Computed values

formula; space group; case; method; remark; result; expt.
beta-silicon nitride; -; substitutional Nb impurity at the Si site (Nb(Si)), 1/18 substitution; LDA; -; "calculated widest gap in the density of states around EF 2.258 eV; calculated energy of the lowest unoccupied state relative to the highest occupied state 0.205 eV"; undoped Si3N4 (c (cubic), Fd-3m): band gap = 4.8 eV
wakefieldite (yttrium orthovanadate); -; substitutional Pt impurity at the vanadium site (Pt(V)), 16.7% Pt doping; LDA+U; doubtful; calculated widest gap in the density of states around EF 0.738 eV; undoped YVO4 (I41/amd): band gap = 3.5 eV (host of activated phosphor)
TiSn3S6Se2; R-3m; -; r2SCAN; -; "calculated widest gap in the density of states around EF 0.576 eV; calculated energy of the lowest unoccupied state relative to the highest occupied state 0.576 eV"; -
In4Al3P4As3; P1; neutral As vacancy (next to 3 Al and 1 In), 28-atom cell; HSE06; doubtful: a hybrid seldom loses a moment, so this one has probably kept a false state from its start; "calculated widest gap in the density of states around EF 1.330 eV; calculated energy of the lowest unoccupied state relative to the highest occupied state 0.000 eV; net spin magnetic moment per cell 0.000 μ_B; largest atomic spin magnetic moment 0.000 μ_B"; -
Sr2CoGe2O7; P-42_1m; neutral vacant O site (Va(O)) (next to 1 Co and 1 Ge), 48-atom simulation cell; HSE06; -; "calculated widest gap in the density of states around EF 3.590 eV; calculated energy of the lowest unoccupied state relative to the highest occupied state 3.590 eV; net spin magnetic moment per cell 12 μ_B; largest atomic spin magnetic moment 2.613 μ_B"; -
Zn2Si3O8; C2/m; neutral Si-on-Zn antisite defect (Si(Zn)), 26-atom simulation cell; PBEsol; -; "calculated widest gap in the density of states around EF 1.867 eV; calculated energy of the lowest unoccupied state relative to the highest occupied state 1.527 eV"; -
SrHfO3 (strontium hafnate); R-3; neutral Hf interstitial (Hf(i)), 30-atom simulation cell; DD-RSH-CAM; -; calculated widest gap in the density of states around EF 4.125 eV; undoped SrHfO3 (cubic perovskite, Pm-3m): band gap = 6.1 eV
CdZn5SSe5; P3m1; -; SOGGA; -; "calculated widest gap in the density of states around EF 1.229 eV; calculated energy of the lowest unoccupied state relative to the highest occupied state 1.229 eV"; -
M-type lutetium tantalate; C2/c; -; LDA; -; "calculated widest gap in the density of states around EF 3.937 eV; calculated energy of the lowest unoccupied state relative to the highest occupied state 3.937 eV"; -
Cd3B2O6; P-1; neutral Cd interstitial (Cd(i)), 44-atom simulation cell; HSE06; -; "calculated widest gap in the density of states around EF 1.955 eV; calculated energy of the lowest unoccupied state relative to the highest occupied state 1.955 eV"; -
MgCd3Hg3Te7; Cm; Se substituting for Te (site 2 of 7), 1 in 21; PBE0; -; "calculated widest gap in the density of states around EF 1.296 eV; calculated energy of the lowest unoccupied state relative to the highest occupied state 1.296 eV"; -
MgZnSiO4; C2/m; neutral vacant Mg site (Va(Mg)) (site 1 of 2), 28-atom simulation cell; r2SCANh; -; "calculated widest gap in the density of states around EF 4.267 eV; net spin magnetic moment per cell 2 μ_B; largest atomic spin magnetic moment 0.259 μ_B"; -
ordered Cd0.75Zn0.25Te; Pm; neutral vacant Cd site (Va(Cd)) (site 3 of 3), 32-atom simulation cell; N12; doubtful: the moment doesn't fit the electron count, so bands are partly filled on this k-mesh; "calculated widest gap in the density of states around EF 0.763 eV; calculated energy of the lowest unoccupied state relative to the highest occupied state 0.000 eV"; -
In5AlP3Sb3; Cm; substitutional Te impurity at the Sb site (Te(Sb)) (next to 4 In), 1/9 substitution; r2SCAN; -; "calculated widest gap in the density of states around EF 0.391 eV; calculated energy of the lowest unoccupied state relative to the highest occupied state 0.000 eV"; -
Y2ZrO5; C2/c; -; DD-r2SCANH; -; "calculated widest gap in the density of states around EF 7.064 eV; calculated energy of the lowest unoccupied state relative to the highest occupied state 7.064 eV"; -
Cs2PdBi2; C2/c; substitutional K impurity at the Cs site (K(Cs)) (18-fold site), 1/12 substitution; HSE06; -; "calculated widest gap in the density of states around EF 1.018 eV; calculated energy of the lowest unoccupied state relative to the highest occupied state 1.018 eV"; -
rock salt lead selenide; -; substitutional vanadium impurity at the Pb site, 1/16 substitution; PBE0-1/3; -; "calculated widest gap in the density of states around EF 1.552 eV; calculated energy of the lowest unoccupied state relative to the highest occupied state 1.552 eV; net spin magnetic moment per cell 3 μ_B; largest atomic spin magnetic moment 2.801 μ_B"; undoped PbSe (Fm-3m): band gap = 0.26 eV (295 K, optical absorption edge)
AgAlTe2 (silver aluminum telluride); I-42d; substitutional Sn impurity at the Te site (Sn(Te)), 1/16 substitution; r2SCAN; -; "calculated widest gap in the density of states around EF 0.855 eV; calculated energy of the lowest unoccupied state relative to the highest occupied state 0.591 eV"; undoped AgAlTe2 (I-42d): band gap = 2.27 eV
ordered In0.25Ga0.5Al0.25As; I-42m; neutral vacant As site (Va(As)), 32-atom simulation cell; HSE06; -; "calculated widest gap in the density of states around EF 0.404 eV; calculated energy of the lowest unoccupied state relative to the highest occupied state 0.000 eV"; -
YGaAl2N4; Pm; -; DD-r2SCANH; -; "calculated widest gap in the density of states around EF 3.956 eV; calculated energy of the lowest unoccupied state relative to the highest occupied state 3.956 eV"; -
HgZn5Te6; P-4m2; substitutional Br impurity at the Te site (Br(Te)) (site 2 of 3), 1/12 substitution; LDA; -; "calculated widest gap in the density of states around EF 0.364 eV; calculated energy of the lowest unoccupied state relative to the highest occupied state 0.000 eV"; -
ordered Hf0.2Ti0.8S2; P-3m1; -; HSE06+D3(BJ); -; "calculated widest gap in the density of states around EF 0.822 eV; calculated energy of the lowest unoccupied state relative to the highest occupied state 0.822 eV"; -
In4GaBAs6; P1; substitutional Al impurity at the B site (Al(B)), 1/4 substitution; M05-2X; -; "calculated widest gap in the density of states around EF 2.827 eV; calculated energy of the lowest unoccupied state relative to the highest occupied state 2.827 eV"; -
ordered Mg0.5Zn0.5S0.25Te0.75; Pm; -; r2SCAN+D3(BJ)-ATM; -; "calculated widest gap in the density of states around EF 2.024 eV; calculated energy of the lowest unoccupied state relative to the highest occupied state 2.024 eV"; -
AgGaTe2 (silver gallium telluride); I-42d; substitutional Ti impurity at the Ag site (Ti(Ag)), 1/8 substitution; HISS; doubtful: the moment doesn't fit the electron count, so bands are partly filled on this k-mesh; "calculated widest gap in the density of states around EF 1.560 eV; calculated energy of the lowest unoccupied state relative to the highest occupied state 0.000 eV; net spin magnetic moment per cell 2.25 μ_B; largest atomic spin magnetic moment 1.713 μ_B"; undoped AgGaTe2 (chalcopyrite, I-42d): band gap = 1.32 eV (298 K, direct)
RuSbP; Pmn2_1; -; B1WC; -; "calculated widest gap in the density of states around EF 0.857 eV; calculated energy of the lowest unoccupied state relative to the highest occupied state 0.857 eV"; -
Al7P4As3; Cm; Sb substituting for As (site 1 of 3), 1 in 6; CAM-B3LYP; -; "calculated widest gap in the density of states around EF 4.671 eV; calculated energy of the lowest unoccupied state relative to the highest occupied state 4.671 eV"; -
baddeleyite-type titanium dioxide; P2_1/c; substitutional Sn impurity at the Ti site (Sn(Ti)), 1/8 substitution; r2SCAN+rVV10; -; "calculated widest gap in the density of states around EF 2.894 eV; calculated energy of the lowest unoccupied state relative to the highest occupied state 2.894 eV"; undoped TiO2 (anatase, I41/amd): band gap = 3.2 eV
RbBeF3; P2_12_12_1; -; HSE06; -; "calculated widest gap in the density of states around EF 8.880 eV; calculated energy of the lowest unoccupied state relative to the highest occupied state 8.880 eV"; -
LiAlSe2 (lithium aluminum selenide); Pna2_1; neutral vacant Al site (Va(Al)), 32-atom simulation cell; LDA; -; "calculated widest gap in the density of states around EF 1.159 eV; calculated energy of the lowest unoccupied state relative to the highest occupied state 0.264 eV"; undoped LiAlSe2 (Pna21): band gap = 3.6 eV (powder, optical band gap)
KNaLi2S2; P4mm; neutral K-on-Na antisite, 24-atom cell; PBEsol; -; "calculated widest gap in the density of states around EF 2.835 eV; calculated energy of the lowest unoccupied state relative to the highest occupied state 2.835 eV"; -
Cd3S2Te; Cm; substitutional Cl impurity at the S site (Cl(S)) (site 4 of 4), 1/12 substitution; HSE06; -; "calculated widest gap in the density of states around EF 1.351 eV; calculated energy of the lowest unoccupied state relative to the highest occupied state 0.000 eV"; -